Simulation summary

## WPd2NiSi2 (tungsten palladium nickel silicide) in No. 156
PET-OMat-S (machine-learned potential) results
remark: without LO-TO splitting
highest zone-center phonon frequency: 285 cm-1

## Nb8CN7 in C2/m
optB88-vdW results
density of states within about 0.4 eV of the Fermi level: 0.284 states/eV per atom

## Ca2Cd2AlAs (calcium cadmium aluminum arsenide) in No. 174, under biaxial strain of -1% in the (0001) plane
DFT-PBEsol results
lattice constant a: 7.361 Å
lattice constant c: 8.756 Å
density: 4.933 g/cm³
mean distance to the nearest neighbour: 2.860 Å
shortest distance from Al to its first shell of neighbours: 2.712 Å
longest distance from Al to its first shell of neighbours: 3.128 Å

## Cd5S3Se2 in No. 119
DFT-PBEsol results
lattice constant a: 4.195 Å
lattice constant c: 29.57 Å
density: 5.209 g/cm³
mean distance to the nearest neighbour: 2.558 Å

## SnSiC2 in P63mc
DFT-PBEsol results
mean electron effective mass: 0.31 m_e

## AcBr3 in P63/m
r²SCAN+D4 results
remark: without LO-TO splitting
highest zone-center phonon frequency: 155 cm-1

## KFeMo2O8 in P-3m1
DFT-r2SCAN results
net magnetic moment: 0.4 μB/atom

## ZrTiS4 (zirconium titanium sulfide) in No. 125
GLLB-SC results
mean electron effective mass: 0.76 m_e

## Hf2Zr2TiN5 (hafnium zirconium titanium nitride) in No. 166, under biaxial strain of -0.5% in the (0001) plane
DFT-PBEsol results
lattice constant a: 3.144 Å
lattice constant c: 38.82 Å
density: 9.853 g/cm³
mean distance to the nearest neighbour: 2.214 Å
shortest distance from N to its first shell of neighbours: 2.174 Å
longest distance from N to its first shell of neighbours: 2.289 Å

## Cu2MnPtS4 (copper manganese platinum sulfide) in No. 121
DFT-PBEsol results
net magnetic moment: 0.2 μB/atom

## NaLiCr2F8 in Immm
DFT-HSE06 results
calculated band gap: 5.1 eV

## HfTaC2 (hafnium tantalum carbide) in No. 10, uniaxial [100] strain of +2.4%
DFT-r2SCAN results
density of states within about 0.4 eV of the Fermi level: 0.245 states/eV per atom

## SnGeSb4Te8 in P2/m, +1.5% uniaxial strain along [100]
rev-vdW-DF2 results
energy relative to the unstrained cell: 1.164 meV/atom
uniaxial stress, positive in tension: 0.784 GPa

## Fe2GeSi in No. 187, under biaxial strain of +2% in the (0001) plane
DFT-PBEsol results
net magnetic moment: 0.5 μB/atom
experiment: unstrained FeSi0.5Ge0.5 (alloy, cubic FeSi type, P213): saturation moment per atom 0.1 μB (polycrystal, 5 K, spontaneous moment, SQUID magnetometry)

## Cd5S2Se2Te in No. 119, under biaxial strain of +1.5% in the (100) plane
DFT-PBEsol results
calculated band gap: 0.3 eV

## Sn2SiGeSe8 in No. 47
MACE-MPA-0 (machine-learned potential) results
lowest optical phonon at the zone centre (negative if imaginary): -123.2 cm⁻¹

## YSc2Ga3N6 in Cm, on the lattice of YSc2In3N6
DFT-PBEsol results
mean electron effective mass: 0.20 m_e

## ReO3-type molybdenum trioxide in No. 221, in the unit cell of OsO3
DFT (LDA) results
longitudinal speed of sound in a polycrystal: 9.949 km/s
transverse speed of sound in a polycrystal: 5.216 km/s
elastic Debye temperature: 744.6 K
experiment: unstrained MoO3 (Pnma): Debye temperature 340 K (calorimetric, specific heat)

## Hg2STe in No. 160, in the unit cell of Cd2STe
Stillinger-Weber (force field) results
bulk modulus: 50 GPa

## In4AlSb5 (indium aluminum antimonide) in No. 8
PET-OMAD-S (machine-learned potential) results
formation energy: -0.1 eV/atom

## MgZn3O4 in P3m1, +3% biaxial strain in the (0001) plane
rigid-ion Morse (force field) results
volume: 12 Å³/atom

## V2WCN2 in No. 38
WC results
density of states within about 0.2 eV of the Fermi level: 0.145 states/eV per atom

## intermetallic CoCu in No. 187
DFT-PBE results
density of states within about 0.2 eV of the Fermi level: 1.005 states/eV per atom
mean Fermi velocity: 3.217 10⁵ m/s
spin polarisation near the Fermi level: -67.50 %
largest spin moment on one atom: 1.755 μB

## LiTa2O5 (lithium tantalum oxide) in No. 59
PBE+D3(BJ) results
volume: 12 Å³/atom

## Cd3B2Pb3C2 in No. 187
DFT (LDA) results
remark: doubtful: it includes the strain energy of another functional's geometry
formation energy: 1.2 eV/atom

## α-gallium oxide in No. 167
PET-MAD-S 1.6 (machine-learned potential) results
volume: 10 Å³/atom
experiment: Ga2O3 (C2/m): volume 10.44 Å³/atom (273 K, diffraction)

## CdHgTe2 (cadmium mercury telluride) in No. 115, at 4 gigapascals
DFT-PBEsol results
volume: 32 Å³/atom

## BiPSeTe2, two-dimensional structure
DFT-PBE results
calculated smallest direct gap: 0.740 eV

## CoIr2NiSi4 in Pm, -0.5% biaxial strain in the (001) plane
SevenNet-0 (machine-learned potential) results
energy relative to the unstrained cell: 0.464 meV/atom
mean in-plane stress, positive in tension: -1.127 GPa

## MgHfSi2O7 in No. 5, under biaxial strain of -2.4% in the (010) plane
DFT-PBE results
mean electron effective mass: 0.74 m_e

## KAs4O6I in No. 191
MACE-MPA-0 (machine-learned potential) results
formation energy: -1.4 eV/atom

## A15 V3Sb
DFT-PBEsol results
remark: doubtful
density of states within about 0.2 eV of the Fermi level: 0.608 states/eV per atom